GeSiO4 (space group P2_1/c)
functional: DFT (PBEsol)
formation energy: -2.25 eV/atom

La2CuAgPt4Zn4 (space group P2/m)
functional: r2SCAN+SOC
density of states within about 0.4 eV of the Fermi level: 0.417 states/eV per atom

rubidium dichloroiodide (space group P6_3/mmc)
functional: r2SCAN+D3(BJ)
electron effective mass: 1.01 m_e

Sr2SCl2 (space group R-3m), in the Sr2SBr2 lattice
functional: B1WC
theoretical smallest direct gap: 5.228 eV

TiPb2S3Se3 (space group P3m1)
functional: rVV10
volume: 24.6 Å³/atom

TaMo4 (space group I4/mmm)
functional: DFT (r2SCAN)
lattice constant a: 3.175 Å
lattice constant c: 15.94 Å
density: 11.67 g/cm³
mean distance to the nearest neighbour: 2.729 Å
mean distance from Ta to its 8 nearest neighbours: 2.787 Å

PdGe (space group P213), at 15 GPa
functional: DFT-LDA
density of states within about 0.2 eV of the Fermi level: 0.301 states/eV per atom

zirconium ditelluride (space group R-3m), under biaxial strain of -1% in the (0001) plane
functional: rVV10
lowest optical phonon at the zone centre (negative if imaginary): 93.70 cm⁻¹

CsTlK2I4 (space group P2/m)
functional: DFT (r2SCAN)
volume: 47.9 Å³/atom

face-centered cubic palladium
functional: DFT (PBEsol)
volume: 14.5 Å³/atom
measured: volume 14.71 Å³/atom (diffraction)

Hg5S3Te2 (space group I-4m2)
functional: PET-MAD-S 1.6 (machine-learned potential)
volume: 29.6 Å³/atom

LaBiO2S (space group P3m1)
functional: PET-OMAD-S (machine-learned potential)
remark: without LO-TO splitting
highest zone-center phonon: 365 cm-1

Ta6O (space group C2/m), external pressure of 15 GPa
functional: DFT (PBEsol)
volume: 15.1 Å³/atom

HfRu2Ga (space group P4/mmm)
functional: PET-OMat-S (machine-learned potential)
formation energy: -0.59 eV/atom

NbPd2 (space group C2/m)
functional: hybrid DFT (HSE06)
theoretical band gap: 0.00 eV

PbCdSSe (space group P6_3mc), in the HgCdSSe lattice
functional: PET-OMat-S (machine-learned potential)
remark: without LO-TO splitting
highest zone-center phonon: 306 cm-1

Ag4Cl3Br (space group I-42m)
functional: hybrid DFT (HSE06)
theoretical smallest direct gap: 2.639 eV

Pb5S3Se2 (space group Immm)
functional: MACE-MPA-0 (machine-learned potential)
volume: 28.5 Å³/atom

Co3Ni (space group Pm-3m)
functional: DFT (r2SCAN)
remark: without LO-TO splitting
highest zone-center phonon: 261 cm-1

RbKCl2F2 (space group Cmcm)
functional: DFT (PBEsol)
remark: doubtful
hole mass (harmonic mean over directions): 3.195 m_e

CdIr2Sn2 (space group P-3m1)
functional: OFR2
volume: 19.2 Å³/atom

FeRuIr6 (space group Cmmm)
functional: DFT-LDA
remark: not the ground state; doubtful: it includes the strain energy of another functional's geometry
energy of mixing from RuIr3 and FeIr3 in the I4/mmm structure: 3.887 meV/atom

BaGe2Si2 (space group P-3m1)
functional: DFT-LDA
volume: 23.2 Å³/atom

NaLi2Zr3Rh3Sn3 (space group Imm2)
functional: WC
remark: doubtful
electron effective mass: 2.34 m_e

Ca2PtAu (space group P4/mmm)
functional: DFT (r2SCAN)
resistivity at 300 K: 11.6 μΩ cm

beta-YDS, under biaxial strain of +0.75% in the (100) plane
functional: PET-OMAD-S (machine-learned potential)
volume: 13.1 Å³/atom
measured: unstrained Y2Si2O7 (C2/m): volume 12.91 Å³/atom (100 K, diffraction)

ZrSn3S5Se3 (space group R3m)
functional: MACE-MPA-0 (machine-learned potential)
shear modulus (Hill average): 19.95 GPa
Young's modulus (Hill average): 49.45 GPa
elastic constant C11: 63.23 GPa
elastic constant C12: 19.84 GPa
elastic constant C13: 13.32 GPa
elastic constant C33: 65.27 GPa

In2GaAl2N5 (space group I-4m2)
functional: DFT (PBEsol)
electron effective mass: 0.14 m_e

Zr6AlGa2N3 (space group C2/m)
functional: HSEsol
theoretical band gap: 0.00 eV

Ba2MnO2Cl2 (space group I4/mmm), in the Sr2MnO2Cl2 lattice
functional: DFT (r2SCAN)
density of states within about 0.2 eV of the Fermi level: 0.091 states/eV per atom
spin polarisation near the Fermi level: -17.82 %
largest spin moment on one atom: 4.185 μB

CsClI6 (space group R-3m)
functional: DFT (PBEsol)
formation energy: -0.65 eV/atom

lanthanum yttrium oxide (space group R-3)
functional: DFT (r2SCAN)
remark: without LO-TO splitting
highest zone-center phonon: 554 cm-1